First-principles data

Lu6TaO12 [R-3] (-2% biaxial strain in the (0001) plane) was studied in DFT-PBEsol, where its volume equals 12 Å³/atom. CdPb₄S₂Se₃ [R3m] (at 4 gigapascals) was studied in hybrid DFT (HSE06), where its computed smallest direct gap equals 0.750 eV. Within hybrid DFT (HSE06), Zn₅PbSe₂Te₄ [P3m1] (constrained to the HgZn₅Se₂Te₄ lattice) is found to have a mean distance to the nearest neighbour of 2.575 Å and a mean distance from the Pb site to its 4 nearest neighbours of 3.041 Å. C₂₂H₁₄ [P-1] (at 1 gigapascals) was studied in SevenNet-0+D3(BJ) (machine-learned potential), where its volume equals 8 Å³/atom. Measurements on C22H14 (P-1) at ambient pressure find a volume of 9.68 Å³/atom (293 K, diffraction). Within optB88-vdW, CH₃F₂NOS [P-1] (remark: doubtful) is found to have a hole mass (harmonic mean over directions) of 7.033 m_e. Within DFT (r2SCAN), SnZrS₂Se₂ [Cm] (remark: doubtful: the gap is so narrow that the bands may be inverted) is found to have an electron effective mass of 0.46 m_e. AgHg2InS4 [Cm] was studied in PET-MAD-S 1.6 (machine-learned potential), where its volume equals 25 Å³/atom. Within HSE06+D3, Zr₃TiS₄Se₄ [P3m1] (-0.5% [1-100] uniaxial strain) is found to have a mean transverse strain of 0.099 %.